Calculated properties

hexagonal BaCoN in P6_3/mmc was studied in r²SCAN, where its atomic volume equals 21 A^3/atom.

CuZn9O10 in P1 was studied in r2SCAN+U+rVV10, where its atomic volume equals 12 A^3/atom.

Within PBEsol, MoCr3H4 in P63/mmc is found to have an atomic volume of 7 A^3/atom.

triclinic SrW2O7 in P-1 was studied in r²SCAN, where its atomic volume equals 15 A^3/atom.

Within r²SCAN, tetragonal AgThNTe in P4/nmm is found to have an atomic volume of 22 A^3/atom.

Within r2SCAN+rVV10, triclinic CdOI2 in P-1 is found to have an atomic volume of 28 A^3/atom.

Within r²SCAN, tetragonal ZrIr4Zn in P4/mmm is found to have an atomic volume of 15 A^3/atom.

Sr2Mg3S5 in Pnnm was studied in r²SCAN, where its atomic volume equals 24 A^3/atom.

Within r2SCAN+rVV10, cubic Mn2WAl in Fm-3m is found to have an atomic volume of 14 A^3/atom.

monoclinic Ag3GaSnO5 in C2/m was studied in r2SCAN+rVV10, where its atomic volume equals 13 A^3/atom.

tetragonal Li2Mn4GeSbN2 in P4/mmm was studied in r²SCAN, where its atomic volume equals 13 A^3/atom.

Within r2SCAN+rVV10, Cs2TlNiCl6 in P4/mmm is found to have an atomic volume of 28 A^3/atom.

monoclinic HfMo3O6 in C2/m was studied in r²SCAN, where its atomic volume equals 13 A^3/atom.

Within r²SCAN, AcMnN2 in Cmce is found to have an atomic volume of 15 A^3/atom.

SrMn(CO3)2 in R-3c was studied in r2SCAN+U, where its atomic volume equals 12 A^3/atom.

Within r²SCAN, cubic SiF4 in I-43m is found to have an atomic volume of 15 A^3/atom. Measurements on SiF4 (I-43m) find a volume of 15.83 Å³/atom (diffraction).

LaThCo4B4 in P4/mmm was studied in r²SCAN, where its atomic volume equals 13 A^3/atom.

tetragonal MoSe in I4/mmm was studied in r2SCAN+rVV10, where its atomic volume equals 20 A^3/atom.

monoclinic Zn3AlCrN4 in P2/m was studied in r²SCAN, where its atomic volume equals 11 A^3/atom.

Within HSEsol, triclinic CsLi3TiS4 in P-1 is found to have an atomic volume of 22 A^3/atom.

Within r2SCAN+U, NiWSiO6 in P2 is found to have an atomic volume of 12 A^3/atom.

orthorhombic TaNiB in Cmcm was studied in r²SCAN, where its atomic volume equals 11 A^3/atom.

Within r2SCAN+rVV10, monoclinic ZnBe2S3 in Cc is found to have an atomic volume of 16 A^3/atom.

monoclinic Bi8IrO15 in Cm was studied in r²SCAN, where its atomic volume equals 16 A^3/atom.

rhombohedral BiTe3 in R-3m was studied in r2SCAN+rVV10, where its atomic volume equals 34 A^3/atom.

Within r²SCAN, orthorhombic Ta4Ge in Pnnm is found to have an atomic volume of 17 A^3/atom.

orthorhombic BeGa2SiN4 in Pmn2_1 was studied in r²SCAN, where its atomic volume equals 10 A^3/atom.

Zr6N7 in Cmcm was studied in r²SCAN, where its atomic volume equals 12 A^3/atom.

trigonal ScGaO in P-3 was studied in r²SCAN, where its atomic volume equals 14 A^3/atom.

orthorhombic Mg8Fe2O11 in C222 was studied in r²SCAN, where its atomic volume equals 10 A^3/atom.

Within r2SCAN+rVV10, triclinic Sn2Nb2O5 in P-1 is found to have an atomic volume of 16 A^3/atom.

orthorhombic HfV2O5 in Cmcm was studied in r2SCAN+U, where its atomic volume equals 12 A^3/atom.